First-principles data

crystal & symmetry & case & measured & theory & remark & result \\
\hline
AsBrMo & R3m, No. 160 & - & - & r2SCAN+rVV10 & - & atomic volume 20.7 A^3/atom \\
orthorhombic Se2Si & Ibam, No. 72 & -0.5% (100) biaxial strain & unstrained Se2Si (phase not stated): band gap 2.4 eV & DFT (LDA) & - & calculated electronic band gap 1.29 eV \\
HfTe2 & P-3m1, No. 164 & +2% (0001) biaxial strain & - & r2SCAN+rVV10 & doubtful: so small a gap may close between the k-points & calculated electronic band gap 0.04 eV \\
Mg4SSeTe2 & Pm, No. 6 & - & - & DFT-PBE & - & density 3.272 g/cc; ⟨d_NN⟩ 2.590 Å; a-axis length 7.545 Å; b-axis lattice constant 4.356 Å; lattice constant c 7.582 Å; β (conventional cell) 109.3 ° \\
CdHg2Te3 & Imm2, No. 44 & - & - & PET-OMat-S (machine-learned potential) & - & atomic volume 36.8 A^3/atom \\
rock-salt TiC & Fm-3m & - & volume 10.13 Å³/atom (diffraction) & GFN1-xTB (tight binding) & - & atomic volume 9.8 A^3/atom \\
GeMg4N8Si2Sn & P1, No. 1 & [001] axis strained uniaxially by +2% & - & DFT-PBEsol & - & a-axis length 5.129 Å; b-axis lattice constant 5.429 Å; lattice constant c 6.770 Å; density 4.024 g/cc; ⟨d_NN⟩ 1.872 Å; shortest bond length from N to its first coordination sphere 1.739 Å \\
Br4Cd3F2 & I4/mmm, No. 139 & at 4.5 GPa & - & PET-OMat-S (machine-learned potential) & - & atomic volume 27.8 A^3/atom \\
BaO6PbZr2 & Pmm2, No. 25 & - & - & PBE+U & doubtful & directionally averaged hole effective mass (harmonic mean) 1.642 m₀ \\
LuNiP & F-43m, No. 216 & - & - & DFT-PBE & - & directionally averaged hole effective mass (harmonic mean) 0.211 m₀; Hill-averaged shear modulus G_H 48.24 GPa; Young's modulus (Voigt–Reuss–Hill average) 127.3 GPa; C11 197.0 GPa; C12 77.55 GPa \\
CHfNNb & R3m, No. 160 & - & - & rSCAN & - & calculated electronic band gap 0.00 eV \\
pyrochlore Lu2Mn2O7 & - & - & - & SevenNet-l3i5 (machine-learned potential) & - & bulk modulus B_0 188 GPa \\
ITl & - & two-dimensional (2D) nanosheet, ε_biax = +2% in plane & - & DFT-r2SCAN & - & electron band mass 0.28 m₀ \\
ZrTi3O8 & P2 & - & - & DFT-r2SCAN & - & atomic volume 10.8 A^3/atom \\
t-HfO2 & - & +1.6% uniaxial deformation along [100], cell otherwise fixed & unstrained HfO2 (phase not stated): electronic permittivity 4 (refractive index squared), refractive index 1.95 (infrared) & DFT-PBEsol & - & lowest ω_opt(Γ) (< 0 if imaginary) -44.26 1/cm; ε_∞ (isotropic average) 5.179; mean long-wavelength refractive index 2.276 \\
NbO4W & Pmn21, No. 31 & +1.2% (001) biaxial strain & - & DFT-PBE & - & N(E) within ~0.4 eV of E_F 0.446 states/eV per atom; E(ε) − E(0) 2.956 meV atom⁻¹; average in-plane normal stress (+ tensile, − compressive) 3.538 GPa \\
CSi3 & R-3m, No. 166 & - & - & DFT (LDA) & doubtful: differences from other cells or methods may come from unequal k-meshes, smearings or other settings; without LO-TO splitting & highest phonon wavenumber at q = 0 (without LO–TO splitting) 666 1/cm \\
Mg3CdZn2Se6 & P3m1 & +2.25% shear strain between [1-100] and [0001] & - & DFT-PBE & - & lowest ω_opt(Γ) (< 0 if imaginary) 24.94 1/cm \\
N2NbTi & P4/mmm, No. 123 & [001] axis strained uniaxially by +0.8% & - & DFT-PBEsol & - & a-axis length 3.041 Å; lattice constant c 4.325 Å; density 7.009 g/cc; ⟨d_NN⟩ 2.150 Å; shortest bond length from Ti to its first coordination sphere 2.150 Å; longest Ti–neighbour distance in the first coordination sphere 2.162 Å \\
AgLi7O4 & Cm, No. 8 & keeping the NaLi7O4 lattice & - & rev-vdW-DF2 & doubtful & directionally averaged hole effective mass (harmonic mean) 3.405 m₀ \\
Al6CoNiRu & P3m1, No. 156 & - & - & MACE-MPA-0 (machine-learned potential) & - & lowest ω_opt(Γ) (< 0 if imaginary) 72.21 1/cm \\
NiS4Ti2 & C2/m, No. 12 & - & - & revPBE & - & N(E) within ~0.2 eV of E_F 0.376 states/eV per atom \\
NaSbSe2 & R-3m, No. 166 & keeping the NaAsSe2 lattice & - & DFT-r2SCAN & - & Hill-averaged shear modulus G_H 32.61 GPa; Young's modulus (Voigt–Reuss–Hill average) 83.99 GPa; C11 121.1 GPa; C12 42.48 GPa; C13 46.17 GPa \\
HfSe4V & - & two-dimensional (2D) nanosheet, keeping the HfVS4 lattice & - & DFT-PBEsol & - & magnetic moment per atom 0.16 Bohr magnetons per atom \\
BaO6PbSn2 & P4/mmm, No. 123 & - & - & MACE-MPA-0 (machine-learned potential) & - & Hill-averaged shear modulus G_H 79.00 GPa; Young's modulus (Voigt–Reuss–Hill average) 198.8 GPa; C11 241.8 GPa; C12 85.84 GPa; C13 82.46 GPa; C33 248.3 GPa \\
BiGaN2 & P3m1, No. 156 & - & - & DFT (LDA) & - & atomic volume 15.3 A^3/atom \\
bcc Li & - & initial structure: BCC & - & MEAM (force field) & - & energy relative to fcc 0.29 meV atom⁻¹ \\
O3Tc & Pm-3m, No. 221 & - & - & DFT-PBE & doubtful & atomic volume 13.3 A^3/atom \\
hexagonal Ni2In & P63/mmc & at 10 GPa & Ni2In (P63/mmc) at ambient pressure: volume 12.97 Å³/atom (diffraction) & MACE-MPA-0 (machine-learned potential) & - & atomic volume 13.2 A^3/atom \\
CdPbSeTe & R3m, No. 160 & at 8 GPa & - & DFT-PBE & - & calculated electronic band gap 0.00 eV \\
β1-NiZn & - & -0.8% (001) biaxial strain & - & DFT-PBE & - & N(E) within ~0.2 eV of E_F 0.320 states/eV per atom; mean magnitude of the group velocity on the Fermi surface 7.206 10⁵ m/s; E(ε) − E(0) 0.555 meV atom⁻¹; average in-plane normal stress (+ tensile, − compressive) -0.789 GPa \\
CGd3Zn & Pm-3m, No. 221 & - & - & SevenNet-0 (machine-learned potential) & - & polycrystalline P-wave velocity 3.985 km/s; transverse elastic wave velocity in the polycrystal 2.112 km/s; Debye temperature Θ_D from the average sound velocity 243.7 K \\